formula  space group  system  lab value  theory  volume [Å³ per atom]
Pb2CdSnTe4  P4mm  -2.4% (110) biaxial strain  -  PBEsol  30
Nb2GaC MAX phase  P63/mmc  +1.2% biaxial strain in the (11-20) plane  -  r2SCAN+D3(BJ)-ATM  15
Hf2MnIr  I4/mmm  -  -  r2SCAN  16
Ti6N  P-31m  -  -  r2SCAN-L  15
LiGeNO  Pmmn  -  -  r2SCANh+SOC  9
ordered CuInS1.5Te0.5  C2  -  -  r2SCAN+SOC  23
NiGe  P213  -  NiGe (Pnma): volume = 13.40 Å³/atom (diffraction)  WC  13
CdGa4Sb4Se  R3m  -  -  LDA  28
Mg2SiO4  P-3m1  +2.4% uniaxial strain along [11-20]  unstrained Mg2SiO4 (Pnma): volume = 10.34 Å³/atom (296 K, diffraction)  rigid-ion Morse (force field)  11
La2Zn3Ge  Pmm2  -  -  PET-MAD-S 1.6 (machine-learned potential)  23
GaTaO4  Cmmm  uniaxially strained by +2% along [010]  -  SevenNet-l3i5 (machine-learned potential)  11
LuAuSSe  R-3m  -  -  LDA  21
HfVSi2O7  C2  under 3 GPa pressure  -  PET-OMat-S (machine-learned potential)  12
LiGaSnS4  I-4  -  -  PBEsol  23
AlRhPdZn  F-43m  -  -  SCAN+rVV10  13
AgSn2Te3  Immm  +3% uniaxial strain along [010]  -  rMS-RPBEl  29
CaLaNi  I4mm  -  -  rMS-RPBEl  28
KScO2  P63/mmc  -  -  r2SCAN  14
ordered AlP0.75Sb0.25  P3m1  -  -  r2SCAN  23
rocksalt BaO  -  -2.4% (001) biaxial strain  -  LDA  20
BAl2InN3P  Amm2  -  -  PBEsol  12
Nb2Si  I4/mcm  -  -  MS0  16
H4SnP2F2  C2/m  -3% (001) biaxial strain  -  PET-OMAD-S+D3(BJ) (machine-learned potential)  13
ordered Hf0.5Zr0.5TaSi  Fmm2  -  -  PET-MAD-S 1.6 (machine-learned potential)  17